Calculated properties

Task: estimate the HSE06 hybrid DFT result for Zn$_2$HfO$_4$ (C2/m).
Answer: clamped-ion dielectric permittivity ε(∞) 3.59, min ω$_{opt}$(Γ) 83 cm⁻¹ and highest phonon frequency at Γ with the non-analytical term correction 740 cm⁻¹

Q: What does HSE06+D3 give for 1T-HfS$_2$ (P-3m1)?
A: The clamped-ion dielectric permittivity ε(∞) is 7.39, the min ω$_{opt}$(Γ) is 167 cm⁻¹ and the highest phonon frequency at Γ with the non-analytical term correction is 347 cm⁻¹.
Experiment gives it an electronic permittivity of 5.3 (CdI2 type, in the basal plane, 298 K, infrared reflectance).

Q: What does PBE0 give for BaY$_2$Si$_3$O$_{10}$ (P2$_1$/m)?
A: The clamped-ion dielectric permittivity ε(∞) is 2.93, the min ω$_{opt}$(Γ) is 63 cm⁻¹ and the highest phonon frequency at Γ with the non-analytical term correction is 1091 cm⁻¹.

Q: What does HSE06 hybrid DFT give for L-LiTa$_3$O$_8$?
A: The clamped-ion dielectric permittivity ε(∞) is 4.38, the min ω$_{opt}$(Γ) is 49 cm⁻¹ and the highest phonon frequency at Γ with the non-analytical term correction is 943 cm⁻¹.

Task: estimate the r2SCAN0 result for rhombohedral perovskite BiAlO$_3$.
Answer: clamped-ion dielectric permittivity ε(∞) 4.79, min ω$_{opt}$(Γ) 63 cm⁻¹ and highest phonon frequency at Γ with the non-analytical term correction 783 cm⁻¹

Task: estimate the r2SCAN meta-GGA result for Ca$_2$Zr$_3$O$_8$ (C2/m).
Answer: clamped-ion dielectric permittivity ε(∞) 3.73, min ω$_{opt}$(Γ) 109 cm⁻¹ and highest phonon frequency at Γ with the non-analytical term correction 687 cm⁻¹

Task: estimate the r2SCAN meta-GGA result for orthorhombic CaTiO3 (Pnma).
Answer: clamped-ion dielectric permittivity ε(∞) 5.63
Experiment gives it an electronic permittivity of 5.7 (single crystal, infrared reflectivity fit).

Task: estimate the r2SCANh result for BaMg3GeN4 (Cm).
Answer: clamped-ion dielectric permittivity ε(∞) 5.27, min ω$_{opt}$(Γ) 91 cm⁻¹ and highest phonon frequency at Γ with the non-analytical term correction 787 cm⁻¹